{"compound": "cubic SrTiO3", "space_group": "Pm-3m", "system": "-3% uniaxial strain along [111]", "method": "r2SCAN meta-GGA", "mean atomic volume [Å³/atom]": 11.8, "expt.": "unstrained SrTiO3 (Pm-3m): volume = 11.85 Å³/atom (diffraction)"}
{"compound": "Mo1 Se2 Te2 V1", "space_group": "P3m1, trigonal", "system": "+1% biaxial strain in the (0001) plane", "method": "DFT-LDA", "mean atomic volume [Å³/atom]": 22.0}
{"compound": "Hf1 O6 Sr2 Zr1", "space_group": "P4/mbm, tetragonal", "system": "+1.2% biaxial strain in the (001) plane", "method": "PET-OMAD-S (machine-learned potential)", "mean atomic volume [Å³/atom]": 13.8}
{"compound": "HZO", "space_group": "Cmmm, orthorhombic", "system": "+3% uniaxial strain along [001]", "method": "PET-OMAD-S+D3(BJ) (machine-learned potential)", "mean atomic volume [Å³/atom]": 12.5}
{"compound": "Au1 Sc1 Te2", "space_group": "P3̄m1, trigonal", "method": "PET-OMat-S (machine-learned potential)", "mean atomic volume [Å³/atom]": 26.1}
{"compound": "Ag1 Al1 Mo12 Pt2", "space_group": "P2/m, monoclinic", "system": "-1% biaxial strain in the (010) plane", "method": "SCAN", "mean atomic volume [Å³/atom]": 15.1}
{"compound": "rutile platinum(IV) oxide", "method": "DFT (PBE)", "mean atomic volume [Å³/atom]": 11.3}
{"compound": "Hf3 O8 Zr1", "space_group": "C222, orthorhombic", "method": "LAK", "mean atomic volume [Å³/atom]": 14.2}
{"compound": "Hf1 Pb3 Se9 Zr2", "space_group": "P3m1, trigonal", "system": "at 4 GPa", "method": "r2SCAN meta-GGA", "mean atomic volume [Å³/atom]": 27.9}
{"compound": "Fe3 Mn3 Sn2", "space_group": "P6̄m2, hexagonal", "system": "+3% biaxial strain in the (0001) plane", "method": "MACE-MPA-0 (machine-learned potential)", "mean atomic volume [Å³/atom]": 15.0}
{"compound": "Al2 Ga1 N3", "space_group": "Cmc2₁, orthorhombic", "method": "CHGNet 0.3.0 (machine-learned potential)", "mean atomic volume [Å³/atom]": 11.0}
{"compound": "Au1 Cu1 Sn2", "space_group": "P3̄1m, trigonal", "system": "+2.4% uniaxial strain along [1-100]", "method": "PBE+D3(BJ)", "mean atomic volume [Å³/atom]": 21.2}
{"compound": "GeSi3", "space_group": "R3m", "system": "at 1 GPa", "method": "Tersoff (force field)", "mean atomic volume [Å³/atom]": 20.4}
{"compound": "Co1 Fe3 Ni1 Pt1", "space_group": "P3m1, trigonal", "method": "MACE-MPA-0 (machine-learned potential)", "mean atomic volume [Å³/atom]": 12.5}
{"compound": "molybdenum diboride", "space_group": "P6₃/mmc, hexagonal", "system": "at 8 GPa", "method": "PET-OMAD-S (machine-learned potential)", "mean atomic volume [Å³/atom]": 8.8, "expt.": "MoB2 (P6/mmm) at ambient pressure: volume = 8.36 Å³/atom (diffraction)"}
{"compound": "C2 Hf1 N5 Ti6", "space_group": "R3m, rhombohedral", "system": "-1.2% biaxial strain in the (0001) plane", "method": "DFT (PBEsol)", "mean atomic volume [Å³/atom]": 9.6}